DFT results

## K4HgP2 (R-3m)
B3LYP results
calculated direct gap E_g,dir: 2.124 eV

## filled β-cristobalite-type CsTaN2
r²SCAN0 results
calculated band-gap energy: 4.0 eV
experiment: band gap = 2.2 eV (powder, diffuse reflectance)

## NbTa3Co7Cu (P3m1), strained +1.5% in shear between [1-100] and [0001]
GGA-PBEsol results
mean nearest-neighbour (NN) spacing: 2.462 angstrom
d_min(Nb–first shell): 2.736 angstrom
maximum distance from Nb to its first-shell neighbors: 2.926 angstrom

## RuZrNbN2 (R3m)
SG4 results
near-Fermi-level density of states (DOS, window half-width ≈ 0.2 eV): 0.550 states/eV per atom

## Sr2ZnPSb (Cmc2_1), under an applied pressure of 4 GPa
r²SCAN results
onset energy of strong light absorption (abs. coeff. 10/μm): 1.967 eV
reflectivity at 589 nm: 35.65 %
refractive index n (λ = 589 nm): 3.863
extinction coefficient at 589 nm: 0.603
refractive index n (λ = 193 nm): 1.331
extinction coefficient at 193 nm: 1.798

## Pb3F4Br2 (P-3m1)
mTASK results
effective mass of electrons: 0.96 m_0

## bismuthinite (Bi2S3) (Pnma)
r²SCAN+D3(BJ) results
effective mass of electrons: 0.49 m_0
experiment: electron mass = 0.76 m_e (polycrystal, 3.4e+19 carriers per cm³, 295 K)

## CoAg2AuIn2 (P-4m2), fixed CoPd2AuIn2 cell
HSE06 results
calculated band-gap energy: 0.0 eV

## SrAg2Te2 (P-3m1)
GGA-PBEsol results
remark: doubtful: the cell is unstable against strain in DFT
c11: 70.46 GPa
c12: 39.25 GPa
c13: 34.25 GPa
c33: 68.31 GPa
c44: -19.33 GPa

## SrPtGa2Si (I4mm)
PET-MAD-S 1.6 (machine-learned potential) results
c44: 42.51 GPa
ν_VRH: 0.298
longitudinal sound velocity v_l (polycrystalline): 4.060 km/s
shear sound speed (polycrystalline): 2.177 km/s
Debye characteristic temperature from elastic data: 267.3 K

## Mg2AlSi2 (Immm), +1.6% uniaxial strain along [010]
optB88-vdW results
near-Fermi-level density of states (DOS, window half-width ≈ 0.2 eV): 0.365 states/eV per atom

## C6H16B2Cl4N2 (P-1), +4.5% biaxial strain in the (001) plane
PBE0 results
calculated band-gap energy: 8.2 eV